Crystal & Space group & System & Functional & Remark & Total magnetic moment per atom [Bohr magnetons per atom] & experiment \\
\hline
hexagonal TbH$_3$O$_3$ & P6$_3$/m & - & HSE06 hybrid DFT & - & 0.86 & net moment = 1.29 μB/atom (along c, by magnetisation measurements, on a single crystal) \\
wolframite-type ferrous molybdate & P2/c & (110)-oriented surface, 10.7 Å thin film & HSE06 hybrid DFT & doubtful: the run may have ended in a false, metastable or unconverged electronic or spin state & 0.56 & - \\
CrIr2Zn & P4/mmm & (110) surface, 5.8 Å film & vdW-DF-cx & doubtful & 0.20 & - \\
tetragonal TlFe$_2$Se$_2$ & I4/mmm & (100)-oriented surface, 5.4 Å thin film & r2SCAN meta-GGA & - & 1.29 & - \\